First-principles data

At the LDA level, AlBN2 (space group Pmn21) (+3% biaxial strain in the (100) plane, other dimensions held) shows a calculated smallest direct gap of 4.530 eV.
According to evGW0@r2SCAN, CaTa₂O₆ (calcium metatantalate) (space group C2/m) has a calculated smallest direct gap of 6.695 eV.
At the PBEsol+D3 level, LaHS₂ (space group P2₁/m) (-3% uniaxial strain along [100]) shows a calculated smallest direct gap of 2.093 eV.
According to GGA-PBEsol, AlNaSbH (space group P6₃mc) (on the lattice of NaAlAsH) has a calculated smallest direct gap of 2.458 eV.
According to GGA-PBEsol, Zn₃Hg₂MgS₆ (space group P3m1) (at 1 GPa) has a calculated smallest direct gap of 0.815 eV.
According to HSE, MgCd₄STe₄ (space group R3m) has a calculated smallest direct gap of 1.251 eV.
At the r²SCAN level, SnHfO₄ (space group Cmmm) (-4.5% biaxial strain in the (001) plane, other dimensions held) shows a calculated smallest direct gap of 3.749 eV.
At the DD-RSH-CAM level, Cu₄K₄SeS₃ (space group Imm2) (+2.4% biaxial strain in the (010) plane, other dimensions held) shows a calculated smallest direct gap of 2.015 eV.
At the HSE level, Ga₃PAs₂ (space group P3m1) shows a calculated smallest direct gap of 1.728 eV.
In the lab, Cd0.8Hg0.2Te (alloy, F-43m) shows a band gap of 1.05 eV (300 K, optical transmission). At the HSE level, ordered Cd₀.₈Hg₀.₂Te (space group R3m) shows a calculated smallest direct gap of 1.010 eV.
According to LDA, ordered CdS₀.₆Te₀.₄ (space group Imm2) (remark: doubtful: the gap is so narrow that the bands may be crossed or inverted) has a calculated smallest direct gap of 0.059 eV.
According to HSE, Cu2CdGeS2Se2 (space group Fmm2) has a calculated smallest direct gap of 1.254 eV, a hole mass (harmonic mean over directions) of 0.389 m_e, a shear modulus (Hill average) of 27.07 GPa, a Young's modulus (Hill average) of 71.32 GPa, a Poisson's ratio (Hill average) of 0.317 and a longitudinal speed of sound in a polycrystal of 4.448 km/s.
As measured, BN (hexagonal (layered), P63/mmc) has a smallest direct gap of 6.42 eV (film, 300 K, photocurrent excitation spectroscopy). At the GFN1-xTB (tight binding) level, BN (boron nitride) (space group P-6m2) (at 1.5 GPa) shows a calculated smallest direct gap of 3.885 eV.
At the GW (G0W0@r2SCAN) level, Mg₂Zn₂SeTe₃ (space group R3m) (+1% uniaxial strain along [11-20]) shows a calculated smallest direct gap of 2.754 eV.
According to TASK, Au₂InAsS₄ (space group P1) (at 4 GPa) has a calculated smallest direct gap of 1.376 eV.
According to M05-2X, BaB2HfO6 (space group R-3) (+2% uniaxial strain along [11-20], other dimensions held) has a calculated smallest direct gap of 9.717 eV.
According to SCAN0, GaAuSe₂ (space group P4₂/m) (+2% biaxial strain in the (110) plane) has a calculated smallest direct gap of 4.649 eV.
According to CAM-B3LYP, Cu₂SiO₃ (space group Cmc2₁) (-1.6% biaxial strain in the (100) plane) has a calculated smallest direct gap of 6.102 eV.
According to HSE12+SOC, Zn₂SnHgTe₄ (space group I-4) has a calculated smallest direct gap of 1.603 eV and a hole mass (harmonic mean over directions) of 0.652 m_e.
At the DD-RSH-CAM level, Al₂ZnSiN₄ (space group I-42m) shows a calculated smallest direct gap of 5.687 eV.
As measured, unstrained MgSiO3 (enstatite, Pbca) has a band gap of 8.8 eV (300 K, normal-incidence specular reflectance). At the HISS level, MgSiO3 post-perovskite (space group Cmcm) (+3.38% shear strain between [010] and [100]) shows a calculated smallest direct gap of 8.622 eV, an energy relative to the unstrained cell of 2.377 meV/atom and a shear stress of 2.808 GPa.
At the r²SCAN level, AlAuCs₂H₆ (space group Cm) shows a calculated smallest direct gap of 4.403 eV.
At the GGA-PBEsol level, Al₂SSe₂ (space group Cc) shows a calculated smallest direct gap of 2.515 eV.
According to HSE, Mg2ZnPb3Se3Te3 (space group Cm) (on the lattice of Mg2ZnCd3Se3Te3) has a calculated smallest direct gap of 1.139 eV.
At the revM06 level, Sc₂Ba₂O₅ (space group C2/m) shows a calculated smallest direct gap of 7.127 eV.
At the CAM-B3LYP+SOC level, AlCuSTe (space group Cc) (+2% biaxial strain in the (001) plane) shows a calculated smallest direct gap of 5.056 eV.
At the HSE level, SnCu₂Te₃ (space group Imm2) (at 4.5 GPa) (remark: doubtful) shows a calculated smallest direct gap of 0.466 eV.
At the HSE level, Li2InRhO4 (space group P2/m) shows a calculated smallest direct gap of 3.246 eV, a hole mass (harmonic mean over directions) of 2.048 m_e, a shear modulus (Hill average) of 49.58 GPa, a Young's modulus (Hill average) of 130.7 GPa, a Poisson's ratio (Hill average) of 0.318 and a longitudinal speed of sound in a polycrystal of 5.516 km/s.
At the sX-LDA level, GaInBP₃ (space group P6₃mc) (-2% biaxial strain in the (0001) plane) shows a calculated smallest direct gap of 0.322 eV.
According to r2SCANh, LaCuSnS3 (space group P21/m) (+2% biaxial strain in the (001) plane) has a calculated smallest direct gap of 2.388 eV.
Measurements on La2O3 (C-form, Ia-3) find an optical gap of 5.6 eV (film, onset of strong absorption, UV absorption edge). At the LDA level, hexagonal La2O3 (space group P-3m1) (+1.8% shear strain between [1-100] and [0001]) shows a calculated smallest direct gap of 3.817 eV.
According to HSE, Al₃InSbAs₃ (space group P3m1) has a calculated smallest direct gap of 1.213 eV.